First-principles data

Task: estimate the PBEsol result for phosphorus replacing sulfur (PS) (site 2 of 2) in RbAg3S2 (C2/m) (1 of 12 replaced).
Answer: a-axis lattice constant 15.85 Å, cell length b 4.197 Å, lattice constant c 8.758 Å, average of the 4 shortest interatomic distances from the doping site 2.446 Å and lattice volume change on a per-atom basis 0.350 %

Task: estimate the r2SCAN result for platinum replacing ruthenium (PtRu) in RuO2 (Pa-3) (1 of 8 replaced).
Answer: a-axis lattice constant 4.849 Å, average of the 6 shortest interatomic distances from the doping site 2.021 Å and lattice volume change on a per-atom basis 0.685 %

Q: What does r2SCAN give for zinc replacing arsenic (ZnAs) (site 2 of 2) in a sheet of As2S2Se (1 of 8 replaced)?
A: The a-axis lattice constant is 9.420 Å, the cell length b is 11.88 Å, the z_max − z_min of the atomic positions is 3.748 Å, the average of the 3 shortest interatomic distances from the doping site is 2.286 Å and the relative change in area per atom is -0.885 %.

Task: estimate the r2SCAN result for silver replacing copper (AgCu) (7-fold site) in Sc3Cu7Zn2 (R-3m) (4.76% Ag-doped).
Answer: a-axis lattice constant 5.032 Å, lattice constant c 24.32 Å, average of the 7 shortest interatomic distances from the doping site 2.587 Å and lattice volume change on a per-atom basis 1.384 %

Task: estimate the r2SCAN result for NiHfAs2 (Pnma).
Answer: a-axis lattice constant 5.648 Å, cell length b 3.612 Å, lattice constant c 13.02 Å, theoretical density 9.678 g/cm^3, mean nearest-neighbor separation 2.464 Å and smallest interatomic separation 2.380 Å

Task: estimate the PBEsol result for lead replacing aluminum (PbAl) (site 1 of 3) in Sr2Ag3ZnAl4 (P-4m2) (6.25% Pb-doped).
Answer: a-axis lattice constant 4.440 Å, lattice constant c 10.89 Å, average of the 4 shortest interatomic distances from the doping site 2.811 Å and lattice volume change on a per-atom basis 1.512 %

Task: estimate the PBEsol result for monoclinic Sr2CoWO6.
Answer: a-axis lattice constant 5.565 Å, cell length b 5.537 Å and lattice constant c 9.606 Å
Experiment gives it a = 5.613 Å (2 K, neutron powder diffraction, on the paper's own axes).

Q: What does r2SCAN give for N substituting for S (site 2 of 3) in a sheet of HfPt2S3Se3 (1 in 9)?
A: The a-axis lattice constant is 3.627 Å, the cell length b is 18.19 Å, the z_max − z_min of the atomic positions is 3.294 Å, the average of the 3 shortest interatomic distances from the doping site is 2.103 Å and the relative change in area per atom is -1.360 %.

Task: estimate the r2SCAN+D3(BJ) result for Hg2SO4 (P2/c).
Answer: a-axis lattice constant 6.336 Å, cell length b 4.394 Å and lattice constant c 8.363 Å
Measurements on it find a = 6.277, b = 4.429, c = 8.36 Å (single crystal, 295 K, single-crystal X-ray diffraction, on the paper's own axes).

Q: What does r2SCAN give for antimony replacing tin (SbSn) in a sheet of SnO2 (1 of 12 replaced)?
A: The a-axis lattice constant is 3.210 Å, the z_max − z_min of the atomic positions is 1.988 Å, the average of the 6 shortest interatomic distances from the doping site is 2.074 Å and the relative change in area per atom is 0.871 %.

Q: What does r2SCAN give for CoCuAl5 (R3m)?
A: The a-axis lattice constant is 2.801 Å, the lattice constant c is 43.69 Å, the theoretical density is 4.319 g/cm^3, the mean nearest-neighbor separation is 2.545 Å and the smallest interatomic separation is 2.445 Å.

Task: estimate the r2SCAN+D3(BJ) result for lutetium at the antimony position in rhombohedral antimony telluride (1 in 14).
Answer: a-axis lattice constant 4.282 Å, lattice constant c 31.05 Å, average of the 6 shortest interatomic distances from the doping site 3.026 Å and lattice volume change on a per-atom basis 0.476 %

Task: estimate the r2SCAN result for niobium replacing zirconium (NbZr) (site 3 of 3) in Zr5Ti3N8 (P4/mmm) (10% Nb-doped).
Answer: a-axis lattice constant 3.161 Å, lattice constant c 17.80 Å, average of the 6 shortest interatomic distances from the doping site 2.262 Å and lattice volume change on a per-atom basis -0.831 %

Task: estimate the r2SCAN result for LiCrP2O7 (P21).
Answer: a-axis lattice constant 4.791 Å, cell length b 8.004 Å and lattice constant c 6.935 Å
Experimentally, it has a = 4.787, b = 8.005, c = 6.909 Å (single crystal, 296 K, single-crystal X-ray diffraction, on the paper's own axes).

Task: estimate the rVV10 result for tantalum replacing platinum (Ta_Pt) (site 2 of 2) in VPt3Te8 (P-3m1) (1 of 9 replaced).
Answer: a-axis lattice constant 4.060 Å, lattice constant c 22.92 Å, average of the 6 shortest interatomic distances from the doping site 2.816 Å and lattice volume change on a per-atom basis 1.471 %

Q: What does r2SCAN give for RuPtAl4 (R-3m)?
A: The a-axis lattice constant is 4.138 Å and the lattice constant c is 20.46 Å.

Task: estimate the r2SCAN result for silver replacing gallium (AgGa) in Ga2Te5 (I4/m) (1 of 8 replaced).
Answer: a-axis lattice constant 8.027 Å, lattice constant c 7.029 Å, average of the 4 shortest interatomic distances from the doping site 2.774 Å and lattice volume change on a per-atom basis -1.289 %

Task: estimate the r2SCAN result for chlorine replacing oxygen (ClO) (3-fold site) in weberite-type Na2Te2O7 (1 of 28 replaced).
Answer: a-axis lattice constant 7.347 Å, cell length b 10.38 Å, lattice constant c 7.560 Å, average of the 2 shortest interatomic distances from the doping site 2.515 Å and lattice volume change on a per-atom basis 5.169 %

Q: What does r2SCAN give for ruthenium replacing titanium (RuTi) in TiAu4 (C2/m) (1 of 6 replaced)?
A: The a-axis lattice constant is 9.209 Å, the cell length b is 4.003 Å, the lattice constant c is 6.508 Å, the average of the 12 shortest interatomic distances from the doping site is 2.884 Å and the lattice volume change on a per-atom basis is 0.141 %.

Task: estimate the r2SCAN result for Cr substituting for Mn in Nb3MnS6 (P6322) (1 in 4).
Answer: a-axis lattice constant 5.813 Å, lattice constant c 12.47 Å, average of the 6 shortest interatomic distances from the doping site 2.413 Å and lattice volume change on a per-atom basis -1.083 %

Task: estimate the r2SCAN result for manganese replacing copper (MnCu) (site 1 of 2) in ZrCu6Ga6 (Immm) (16.7% Mn-doped).
Answer: a-axis lattice constant 5.134 Å, cell length b 8.351 Å, lattice constant c 8.600 Å, average of the 10 shortest interatomic distances from the doping site 2.571 Å and lattice volume change on a per-atom basis 2.037 %

Task: estimate the PBEsol result for LaMnRuP2 (I-4m2).
Answer: a-axis lattice constant 3.994 Å, lattice constant c 10.13 Å, theoretical density 7.337 g/cm^3, mean nearest-neighbor separation 2.452 Å and smallest interatomic separation 2.272 Å

Task: estimate the r2SCAN result for calcium replacing zirconium (CaZr) in WC-type ZrTe (25% Ca-doped).
Answer: a-axis lattice constant 3.912 Å, lattice constant c 3.903 Å, average of the 6 shortest interatomic distances from the doping site 3.039 Å and lattice volume change on a per-atom basis 6.680 %

Task: estimate the r2SCAN result for P substituting for Ta in Mn2Ta2O7 (C2/m) (1 in 6) (remark: not the ground state).
Answer: a-axis lattice constant 6.553 Å, cell length b 8.902 Å, lattice constant c 5.291 Å, average of the 4 shortest interatomic distances from the doping site 1.549 Å and lattice volume change on a per-atom basis -2.798 %

Task: estimate the r2SCAN result for Te substituting for S in AgPS (Pnma) (1 in 8).
Answer: a-axis lattice constant 12.13 Å, cell length b 3.583 Å, lattice constant c 5.924 Å, mean shortest interatomic distance from the doping site 2.462 Å and lattice volume change on a per-atom basis 3.106 %

Task: estimate the r2SCAN result for Be8PO7 (Cm) (two widely spaced dopants).
Answer: a-axis lattice constant 9.111 Å, lattice constant c 6.732 Å and minimum P–P separation 4.552 Å

Task: estimate the r2SCAN+D3(BJ) result for niobium replacing tantalum (NbTa) (next to 6 Se) in Ta2W2Se7Te (Pm) (12.5% Nb-doped).
Answer: a-axis lattice constant 5.906 Å, cell length b 3.408 Å, lattice constant c 13.06 Å, average of the 6 shortest interatomic distances from the doping site 2.587 Å and lattice volume change on a per-atom basis -0.013 %

Task: estimate the r2SCAN+rVV10 result for iron replacing platinum (FePt) (site 2 of 4) in PtSeTe (P3m1) (25% Fe-doped).
Answer: a-axis lattice constant 3.866 Å, lattice constant c 21.18 Å, average of the 6 shortest interatomic distances from the doping site 2.662 Å and lattice volume change on a per-atom basis 0.384 %

Q: What does r2SCAN give for zinc replacing indium (ZnIn) (site 1 of 5) in Ba2AgIn7 (C222) (1 of 21 replaced)?
A: The a-axis lattice constant is 6.951 Å, the cell length b is 6.958 Å, the lattice constant c is 11.97 Å, the average of the 4 shortest interatomic distances from the doping site is 2.720 Å and the lattice volume change on a per-atom basis is -1.200 %.

Task: estimate the r2SCAN result for CaPd4P2 (P42/mnm).
Answer: a-axis lattice constant 7.793 Å and lattice constant c 3.701 Å

Task: estimate the r2SCAN result for Pt5Ge (C2/m).
Answer: a-axis lattice constant 5.574 Å, cell length b 7.633 Å and lattice constant c 8.697 Å

Q: What does r2SCAN give for lithium replacing zinc (LiZn) in NaZnP (P63/mmc) (1 of 8 replaced)?
A: The a-axis lattice constant is 4.006 Å, the lattice constant c is 8.586 Å, the average of the 3 shortest interatomic distances from the doping site is 2.324 Å and the lattice volume change on a per-atom basis is 0.013 %.